According to PBE, titanium substituting for niobium (Ti_Nb) (site 4 of 4) in Nb6AsP5 (C2, #5) (5.56% Ti-doped) has a calculated E_LUMO − E_HOMO of 0.000 eV.
At the r2SCAN level, a (11-20)-oriented Na2PdC2 surface (P-3m1, #164) (6.7 Å slab) shows a surface formation energy of 0.51 J/m2.
According to PET-OMAD-S+D3(BJ) (machine-learned potential), α-quartz silica (P3221, #154) has a volume per atom of 12.3 Å^3/atom. In the lab, SiO2 (P3221) shows a volume of 12.56 Å³/atom (diffraction).
At the vdW-DF-C09 level, carbon (R-3m, #166) shows a volume per atom of 8.7 Å^3/atom. When C (Fd-3m) is measured, the volume is 5.67 Å³/atom (323 K, diffraction).
According to PET-OMAD-S (machine-learned potential), AgCu (R-3m) has a lowest optical phonon frequency at Γ (imaginary shown as negative) of 104.7 cm-1.
At the HSE06@PBE level, GaAlAsP (Cm) shows a calculated smallest direct gap of 2.373 eV.
At the PBE level, Al4AsP3 (P-43m, #215) shows a Vickers hardness (empirical model) of 6.832 GPa, a speed of sound (longitudinal, polycrystalline) of 7.225 km s⁻¹, a polycrystalline shear wave velocity of 4.121 km s⁻¹ and a Debye temperature ΘD from the average sound velocity of 490.5 K.
According to HSE06@PBE, a (11-20)-oriented sodium bismuth sulfide surface (R-3m, #166) (6.0 Å slab) has a calculated band gap of 1.01 eV. Experimentally, NaBiS2 (alloy, Fm-3m) has a band gap of 1.4 eV (nanostructure, optical absorption).